Computed values

## cubic SrF2 (space group Fm-3m)
DFT-PBEsol results
volume: 15.9 Å³/atom
experimental value: volume 16.26 Å³/atom (diffraction)

## alpha-copper indium diselenide, ε_[001] = -2%, uniaxial
PBE+D3(BJ) results
volume: 24.7 Å³/atom
experimental value: unstrained CuInSe2 (I-42d): volume 24.24 Å³/atom (diffraction)

## CoNi2Al (space group R-3m, #166)
DFT-PBEsol results
density: 7.532 g/cm³
mean distance to the nearest neighbour: 2.460 Å
lattice constant a: 2.566 Å
lattice constant c: 23.58 Å
mean distance from the Ni site to its 12 nearest neighbours: 2.513 Å

## TmFe5Al7 (space group Imm2)
DFT-PBE results
energy of formation: -0.40 eV/atom